First-principles data

When Ca5Sn2 in Cccm is calculated with Meep, on r2SCAN, the wire-grid extinction ratio at 193 nm is 6.2 dB and the wire-grid transmittance at 193 nm is 21 %.
We ran phonons at Γ and the response to a field (r2SCAN+rVV10) on Zn3TeSe2 in Cc, no. 9 and found that its static permittivity, as AMSET was given it is 9.8 and its polar phonon's effective energy is 29 meV.
When Pb3Hg8(01-1) in P-1, no. 2 is calculated with r²SCAN, the surface energy is 0.31 J/m2.
We ran r²SCAN on the (10-10) surface of Nb2VCo3 in P63/mmc and found that its work function is 4.18 eV.
When Pb2TeO5(310) in C2/c, no. 15 is calculated with r²SCAN (remark: perhaps lowered by a distortion), the surface energy is 0.48 J/m2.
When Hg2GeS4 in I-42m, no. 121 is calculated with r²SCAN, the lattice thermal conductivity along a at 300 K by the Boltzmann equation in r2SCAN is 0.60 W/(m K), the lattice thermal conductivity along b at 300 K by the Boltzmann equation in r2SCAN is 0.60 W/(m K), the lattice thermal conductivity along c at 300 K by the Boltzmann equation in r2SCAN is 0.67 W/(m K), the free path beyond which half of the heat is carried at 300 K by the Boltzmann equation in r2SCAN is 23.2 nm, the mean lattice thermal conductivity with one isotope of each element at 300 K by the Boltzmann equation in r2SCAN is 0.63 W/(m K) and the share of the heat-carrying phonons' scattering that is by four-phonon collisions at 300 K by the Boltzmann equation in r2SCAN is 35.7 %.
We ran r²SCAN on Os3Re(221) in Pm-3m, no. 221 and found that its surface energy is 3.21 J/m2.
When the (10-11) surface of BaIn2Ge2 in P-3m1 is calculated with r2SCAN+rVV10, the work function is 3.38 eV.
We ran r²SCAN on HfRhPd4 in Cmmm (remark: the magnetic order is undecided) and found that its largest atomic moment is 0.30 μB, its magnetisation is 0.00 T, its size of the spin polarisation at Fermi level is 0.00 % and its lead of parallel spins over the best other order is -2 meV per magnetic atom.
When Pt2DySi2 in I4/mmm, no. 139 is calculated with r2SCAN+rVV10, from the Fermi surface, the mean plasma frequency is 5.26 eV.
We ran r2SCAN+U on Cu2VO7As in Cc, no. 9 and found that its magnetic moment is 0.00 μB/atom.
We ran r²SCAN on Ca3CrN3 in Cmcm and found that its shear modulus is 55 GPa and its Young's modulus is 139 GPa.
We ran r²SCAN on gallium(III) telluride (Ga2Te3) in Imm2, no. 44 and found that its magnetic moment is 0.00 μB/atom.
We ran r2SCAN+U on W3Zn2O8 in P6_3mc, no. 186 and found that its volume is 11.1 Å³/atom.
When HfZrS2 in R-3m is calculated with r2SCAN+rVV10, the density is 8.01 g/cm³, the energy above competing phases is 365 meV/atom, the cohesive energy is 6.16 eV/atom and the states at Fermi level is 0.59 per eV per atom.
When dichromium carbide (Cr2C) in P-31m, no. 162 is calculated with PBEsol, the shear modulus is 158 GPa and the Young's modulus is 404 GPa.
When ScY2Te4 in C2/m, no. 12 is calculated with r²SCAN, the density is 5.51 g/cm³, the energy above competing phases is 17 meV/atom and the states at Fermi level is 0.35 per eV per atom.
We ran r²SCAN on CrB-type vanadium monoboride(130) and found that its surface energy is 4.06 J/m2.
When SrSnGeO5 in C2/c is calculated with G0W0 from r2SCAN, the computed least direct gap by G0W0, before the exciton is 5.30 eV.
When BiLuBa2O6 in R-3, no. 148 is calculated with r²SCAN, the electronic permittivity by r2SCAN is 4.60.
When TaY4N5 in I4, no. 79 is calculated with r²SCAN, the magnetic moment is 0.00 μB/atom.
When CaMgGeO4 in Pnma is calculated with r²SCAN, the density is 3.73 g/cm³, the energy above competing phases is 0 meV/atom and the cohesive energy is 5.40 eV/atom.
We ran PBEsol on fluorite-type cobalt disilicide and found that its volume is 12.5 Å³/atom. As measured, it has a volume of 12.87 Å³/atom (diffraction).
When AsI7 in P-42_1m, no. 113 is calculated with DD-RSH-CAM with spin-orbit coupling, the computed band gap is 1.60 eV.